Calculated properties

Calculations on SnGeSi2O8 [Immm] with PBE0 yield a calculated band gap of 5.30 eV.
With PBE0, we obtain for SiGeO4 [C222_1, #20] a calculated band gap of 7.08 eV.
Calculations on a sheet of SnBiSbTe4 [C2/m] (2 layers) with HSE06@PBE yield a calculated band gap of 0.72 eV.
Calculations on 3R-tungsten disulfide with r2SCAN+D3(BJ) yield a calculated band gap of 1.15 eV. As measured, it has an optical gap of 2.07 eV (3R).
Calculations on wurtzite indium arsenide(10-10) surface (film thickness 14.9 Å) with HSE06+D3(BJ) yield a calculated band gap of 1.03 eV. When InAs (wurtzite, P63mc) is measured, the band gap is 0.44 eV (nanostructure, 300 K, polarized photocurrent spectroscopy).
With GGA-PBEsol, we obtain for ZrSiC2(11-20) surface [P3m1, #156] (film thickness 8.2 Å) (remark: doubtful: the cells may differ in a second way, such as a distortion that only some of them made, so their differences needn't come from the stated change) a calculated band gap of 0.41 eV.
Calculations on MgZnO2(100) surface [Pmmn, #59] (film thickness 6.1 Å) with GGA-PBE (remark: doubtful: the cells may differ in a second way, such as a distortion that only some of them made, so their differences needn't come from the stated change) yield a calculated band gap of 1.67 eV. As measured, Mg0.5Zn0.5O (alloy) has a band gap of 4.5 eV (film, metastable solid solution).
Calculations on Sn5C4Ge [R3m, #160] with r2SCAN+D3(BJ)+SOC yield a calculated band gap of 0.00 eV.
Calculations on the (110) surface of AlSb (aluminum antimonide) (film thickness 17.6 Å) with HSE06 hybrid DFT yield a calculated band gap of 1.29 eV. Experiment gives bulk AlSb (sphalerite, F-43m) a band gap of 1.6 eV (298 K).
Calculations on MgCr2Se4 [Fd-3m, #227] with r2SCAN0 yield a calculated band gap of 2.50 eV.
With vdW-DF, we obtain for cubic SrNbO3 a calculated band gap of 0.00 eV.
Calculations on WMoTe4 [C2/m] with HSE06@PBE yield a calculated band gap of 1.13 eV.
With GGA-PBEsol, we obtain for the (001) surface of Ti3CN2 [Immm] (9.0 Å film) a calculated band gap of 0.00 eV.
Calculations on MgCd3(111) surface [Pm-3m, #221] (film thickness 10.3 Å) with PBE+D3(BJ) yield a calculated band gap of 0.00 eV. Measurements on bulk MgCd3 (DO_19, P63/mmc) find a band gap of 0 eV (a metal, no gap).
Calculations on Fe5Co [Cmmm, #65] with GGA-PBEsol yield a calculated band gap of 0.00 eV.
Calculations on tetragonal germanium dioxide(100) surface (film thickness 4.5 Å) with HSE06 hybrid DFT yield a calculated band gap of 4.10 eV. In experiments on bulk GeO2 (rutile, P42/mnm), the band gap is 4.6 eV (single crystal, spectroscopic ellipsometry).